We ran MACE-MPA-0 (machine-learned potential) on CaCdOSe in P63mc, hexagonal and found that its lowest zone-center optical phonon frequency (negative if imaginary) is 44.03 cm⁻¹.
We ran LDA on Li2HgTe2 in I4/mmm, tetragonal and found that its mean atomic volume is 28 Å3/atom.
When Sr2PtSe in P4/mmm, tetragonal is calculated with HSE06 (remark: doubtful: it includes the strain energy of another functional's geometry), the formation energy per atom is -1.4 eV/atom.
When VNbCN in R-3m, rhombohedral is calculated with vdW-DF-cx, the N(E) within ~0.2 eV of EF is 0.449 states/eV per atom.
We ran PBEsol on IrRh2 in I4/mmm, tetragonal and found that its basal-plane ρλ is 3.687 10⁻¹⁶ Ω m² and its product of resistivity and electron mean free path along the c direction is 4.460 10⁻¹⁶ Ω m².
When Ba2ZrSnO6 in I4/m, tetragonal is calculated with HSE06+BSE, the Eb (lowest direct exciton) is 0.621 eV and the 589 nm refractive index with excitonic contributions included is 2.101.
We ran PET-MAD-S 1.6 (machine-learned potential) on RbCdYBrCl5 in P1 and found that its transverse wave speed cT in a polycrystalline solid is 1.385 km s⁻¹ and its Debye temperature from elastic constants is 143.0 K.
We ran SG4 on HfIn3 in Fmmm and found that its mean atomic volume is 22 Å3/atom.
When ScPtIn in P-62m, hexagonal is calculated with r²SCAN, the N(E) within ~0.2 eV of EF is 0.638 states/eV per atom.
We ran r²SCAN on Cd2Zn2S3Se in Pm and found that its formation energy per atom is -0.9 eV/atom.
When marcasite-type RuSb2 in Pnnm, orthorhombic is calculated with HSE06, the computed band gap is 0.5 eV. As measured, it has a band gap of 0.29 eV (marcasite, single crystal, electrical resistivity).
When Cd3Zn2STe4 in Cm is calculated with HISS, the lowest zone-center optical phonon frequency (negative if imaginary) is 37.14 cm⁻¹.
We ran HSEsol+SOC on Y3ZnCd2In6 in C2/m and found that its mean atomic volume is 23 Å3/atom.
When Pd4Se in P-421c is calculated with HSE06, the lowest zone-center optical phonon frequency (negative if imaginary) is 65.91 cm⁻¹.
We ran HISS on Mg5PdSn in P4/mmm, tetragonal and found that its N(E) within ~0.2 eV of EF is 0.240 states/eV per atom.
We ran HSE06 on RbAlGeBr6 in P312, trigonal and found that its computed minimum direct band gap is 4.292 eV.
When HfNbV2C4 in Pmm2, orthorhombic (using the HfNbTi2C4 cell parameters) is calculated with PBEsol, the N(E) within ~0.2 eV of EF is 0.454 states/eV per atom.
When Hf2SnSb3 in P-4m2 is calculated with HSE06, the bulk elastic modulus is 96 GPa.
When Ag2TlInI4 in P2/m, monoclinic is calculated with r2SCAN+rVV10 (remark: doubtful), the CBM effective mass is 0.36 m_e.
When MgCdZn2TeS3 in Cm is calculated with LDA, the CBM effective mass is 0.15 m_e.
When NiCu2In in P4/mmm, tetragonal is calculated with PET-OMat-S (machine-learned potential) (remark: without LO-TO splitting), the maximum zone-center phonon frequency (no LO-TO splitting) is 222 cm⁻¹.
We ran PBEsol on La2YTl3Se6 in C2/m and found that its formation energy per atom is -1.4 eV/atom.
We ran PBEsol on MoPt2Au in P4/mmm, tetragonal and found that its mean atomic volume is 15 Å3/atom.
When HfZrSn2O8 in Immm, orthorhombic is calculated with r2SCAN+D3(BJ)-ATM, the mean atomic volume is 12 Å3/atom.